Crystal & Space group & Case & Theory & Remark & Result & experimental value \\
\hline
PtGe & I-4m2 & - & DFT (PBEsol) & - & volumetric mass density 13.27 g/cm³; mean distance to the closest neighbouring atom 2.553 angstrom; lattice parameter along the a axis 4.915 angstrom; lattice parameter c 2.773 angstrom; average of the 6 shortest interatomic distances from the Pt site 2.627 angstrom & - \\
tetragonal PVO4 & No. 88 & - & DFT (PBEsol) & doubtful & volumetric mass density 4.667 g/cm³; mean distance to the closest neighbouring atom 1.662 angstrom; lattice parameter along the a axis 4.559 angstrom; lattice parameter c 9.989 angstrom; average of the 8 shortest interatomic distances from the P site 2.094 angstrom & - \\
WSO6 & P4/mmm & - & DFT (PBEsol) & - & volumetric mass density 5.364 g/cm³; mean distance to the closest neighbouring atom 1.762 angstrom; lattice parameter along the a axis 3.708 angstrom; lattice parameter c 7.023 angstrom; average of the 6 shortest interatomic distances from the S site 1.772 angstrom & - \\
trigonal CoAu2In3 & No. 156 & - & DFT (PBEsol) & - & volumetric mass density 11.43 g/cm³; mean distance to the closest neighbouring atom 2.749 angstrom; lattice parameter along the a axis 3.207 angstrom; lattice parameter c 13.01 angstrom; average of the 6 shortest interatomic distances from the Co site 2.618 angstrom & - \\
orthorhombic CeNiSn & No. 62 & - & DFT (PBEsol) & - & volumetric mass density 8.646 g/cm³; mean distance to the closest neighbouring atom 2.667 angstrom; lattice parameter along the a axis 7.345 angstrom; unit-cell edge length b 4.531 angstrom; lattice parameter c 7.330 angstrom; shortest interatomic distance involving Sn 2.582 angstrom & a = 7.523, b = 4.592, c = 7.561 Å (diffraction, on the paper's own axes) \\
rhombohedral TaNbP2 & No. 166 & - & DFT (PBE) & - & volumetric mass density 8.569 g/cm³; mean distance to the closest neighbouring atom 2.530 angstrom; lattice parameter along the a axis 3.580 angstrom; lattice parameter c 17.59 angstrom; average of the 6 shortest interatomic distances from the P site 2.534 angstrom & - \\
monoclinic HfZrTiN3 & No. 15 & - & DFT (PBEsol) & - & volumetric mass density 9.116 g/cm³; mean distance to the closest neighbouring atom 2.178 angstrom; lattice parameter along the a axis 5.431 angstrom; unit-cell edge length b 9.421 angstrom; lattice parameter c 5.435 angstrom; β (conventional cell) 109.6 ° & - \\
tetragonal LiBiSe2 & No. 99 & - & DFT (PBE) & - & volumetric mass density 6.045 g/cm³; mean distance to the closest neighbouring atom 2.689 angstrom; lattice parameter along the a axis 4.132 angstrom; lattice parameter c 6.015 angstrom; average of the 5 shortest interatomic distances from the Bi site 2.897 angstrom & - \\
cubic Au2Ge & No. 227 & - & DFT (PBE) & - & volumetric mass density 12.86 g/cm³; mean distance to the closest neighbouring atom 2.932 angstrom; lattice parameter along the a axis 7.841 angstrom; average of the 16 shortest interatomic distances from the Ge site 3.287 angstrom & - \\
CaLaBi2O6 & Fm-3m & - & DFT (PBE) & - & volumetric mass density 6.743 g/cm³; mean distance to the closest neighbouring atom 2.384 angstrom; lattice parameter along the a axis 8.805 angstrom; average of the 6 shortest interatomic distances from the Bi site 2.201 angstrom & - \\
trigonal BaSr2Hf3O9 & No. 164 & - & DFT (PBE) & - & volumetric mass density 7.576 g/cm³; mean distance to the closest neighbouring atom 2.247 angstrom; lattice parameter along the a axis 5.897 angstrom; lattice parameter c 7.219 angstrom; average of the 6 shortest interatomic distances from the Hf site 2.085 angstrom & - \\
tetragonal Cs2SnPbI6 & No. 83 & - & DFT (PBE) & - & volumetric mass density 4.505 g/cm³; mean distance to the closest neighbouring atom 3.351 angstrom; lattice parameter along the a axis 8.792 angstrom; lattice parameter c 6.452 angstrom; average of the 6 shortest interatomic distances from the Pb site 3.227 angstrom & - \\
Cu2InGaTe4 & I-4 & - & DFT (PBE) & - & volumetric mass density 5.730 g/cm³; mean distance to the closest neighbouring atom 2.642 angstrom; lattice parameter along the a axis 6.194 angstrom; lattice parameter c 12.42 angstrom; average of the 4 shortest interatomic distances from the Te site 2.688 angstrom & - \\
monoclinic Li3Zn2Bi2 & No. 12 & - & DFT (PBEsol) & - & volumetric mass density 6.851 g/cm³; mean distance to the closest neighbouring atom 2.719 angstrom; lattice parameter along the a axis 9.660 angstrom; unit-cell edge length b 4.423 angstrom; lattice parameter c 6.520 angstrom; β (conventional cell) 97.68 ° & - \\
tetragonal HS & No. 92 & - & r²SCAN+D3(BJ) & - & volumetric mass density 1.735 g/cm³; mean distance to the closest neighbouring atom 1.354 angstrom; lattice parameter along the a axis 4.310 angstrom; lattice parameter c 13.63 angstrom; mean first-shell distance at the S site 1.354 angstrom & - \\
rhombohedral ScAlO3 & No. 155 & - & DFT (PBEsol) & - & volumetric mass density 3.986 g/cm³; mean distance to the closest neighbouring atom 1.952 angstrom; lattice parameter along the a axis 5.056 angstrom; lattice parameter c 13.54 angstrom; average of the 6 shortest interatomic distances from the Al site 1.949 angstrom & ScAlO3 (perovskite, Pnma): density = 4.28 g/cm³ \\
tetragonal ZrSi2N4 & No. 122 & - & DFT (PBE) & - & volumetric mass density 4.504 g/cm³; mean distance to the closest neighbouring atom 1.800 angstrom; lattice parameter along the a axis 7.150 angstrom; lattice parameter c 5.868 angstrom; average of the 4 shortest interatomic distances from the Zr site 2.135 angstrom & - \\
Ti2WAl5 & Pmm2 & - & DFT (PBEsol) & - & volumetric mass density 5.592 g/cm³; mean distance to the closest neighbouring atom 2.701 angstrom; lattice parameter along the a axis 3.833 angstrom; unit-cell edge length b 4.049 angstrom; lattice parameter c 7.929 angstrom; average of the 12 shortest interatomic distances from the W site 2.773 angstrom & - \\
KLiS2 & P3m1 & - & DFT (PBE) & - & volumetric mass density 1.840 g/cm³; mean distance to the closest neighbouring atom 2.563 angstrom; lattice parameter along the a axis 4.513 angstrom; lattice parameter c 22.55 angstrom; average of the 6 shortest interatomic distances from the K site 3.124 angstrom & - \\
tetragonal Sn2NCl & No. 115 & - & DFT (PBEsol) & - & volumetric mass density 5.660 g/cm³; mean distance to the closest neighbouring atom 2.365 angstrom; lattice parameter along the a axis 3.334 angstrom; lattice parameter c 7.573 angstrom; average of the 2 shortest interatomic distances from the Sn site 2.186 angstrom & - \\
B2 ScCu & No. 221 & - & DFT (PBE) & - & volumetric mass density 5.195 g/cm³; mean distance to the closest neighbouring atom 2.824 angstrom; lattice parameter along the a axis 3.261 angstrom; average of the 8 shortest interatomic distances from the Cu site 2.824 angstrom & a = 3.256 Å (CsCl type, 298 K) \\
orthorhombic LuTaO4 & No. 65 & - & DFT (PBEsol) & - & volumetric mass density 9.254 g/cm³; mean distance to the closest neighbouring atom 2.012 angstrom; lattice parameter c 3.177 angstrom & LuTaO4 (phase not stated): density = 9.75 g/cm³ \\
tetragonal NaHg4As3 & No. 123 & - & DFT (PBE) & - & volumetric mass density 8.600 g/cm³; mean distance to the closest neighbouring atom 2.821 angstrom; lattice parameter along the a axis 5.376 angstrom; lattice parameter c 7.016 angstrom; average of the 16 shortest interatomic distances from the Na site 3.611 angstrom & - \\
La2ScAlO6 & P4/mmm & - & DFT (LDA) & - & volumetric mass density 6.371 g/cm³; mean distance to the closest neighbouring atom 2.052 angstrom; lattice parameter along the a axis 3.894 angstrom; lattice parameter c 7.661 angstrom; average of the 6 shortest interatomic distances from the Sc site 1.974 angstrom & - \\
tetragonal MnFeCo6 & No. 123 & - & DFT (PBEsol) & doubtful & volumetric mass density 9.265 g/cm³; mean distance to the closest neighbouring atom 2.441 angstrom; average of the 12 shortest interatomic distances from the Co site 2.450 angstrom & - \\
rutile TiO2 & No. 136 & - & DFT (PBE) & - & volumetric mass density 4.139 g/cm³; mean distance to the closest neighbouring atom 1.960 angstrom; lattice parameter along the a axis 4.647 angstrom; lattice parameter c 2.968 angstrom; average of the 6 shortest interatomic distances from the Ti site 1.975 angstrom & density = 4.23 g/cm³ (rutile, from specific gravity), a = 4.58 Å (rutile) \\
AuS2 & Fmmm & - & r²SCAN+rVV10 & - & volumetric mass density 6.535 g/cm³; mean distance to the closest neighbouring atom 2.332 angstrom; lattice parameter along the a axis 3.549 angstrom; lattice parameter c 10.91 angstrom; average of the 2 shortest interatomic distances from the S site 2.332 angstrom & - \\
rhombohedral TaWIr3Cu & No. 160 & - & DFT (LDA) & - & volumetric mass density 19.06 g/cm³; mean distance to the closest neighbouring atom 2.539 angstrom; lattice parameter along the a axis 5.146 angstrom; lattice parameter c 11.45 angstrom; average of the 6 shortest interatomic distances from the Ir site 2.522 angstrom & - \\
D03 Fe3Ga & - & spins alternating (110) planes & DFT (PBEsol) & - & volumetric mass density 8.835 g/cm³; mean distance to the closest neighbouring atom 2.422 angstrom & - \\
tetragonal Sr6SiN2S & No. 123 & - & DFT (PBEsol) & - & volumetric mass density 3.962 g/cm³; mean distance to the closest neighbouring atom 2.714 angstrom; lattice parameter along the a axis 5.032 angstrom; lattice parameter c 10.16 angstrom; average of the 12 shortest interatomic distances from the Si site 3.496 angstrom & - \\
tetragonal HfTaGe2 & No. 123 & - & DFT (r2SCAN) & - & volumetric mass density 11.20 g/cm³; mean distance to the closest neighbouring atom 2.652 angstrom; lattice parameter along the a axis 3.757 angstrom; lattice parameter c 5.304 angstrom; average of the 6 shortest interatomic distances from the Ge site 2.655 angstrom & - \\
monoclinic CoPt3Ge2Si2 & No. 6 & - & DFT (PBEsol) & - & volumetric mass density 11.99 g/cm³; mean distance to the closest neighbouring atom 2.397 angstrom; lattice parameter along the a axis 5.512 angstrom; unit-cell edge length b 3.552 angstrom; lattice parameter c 5.979 angstrom; β (conventional cell) 90.63 ° & - \\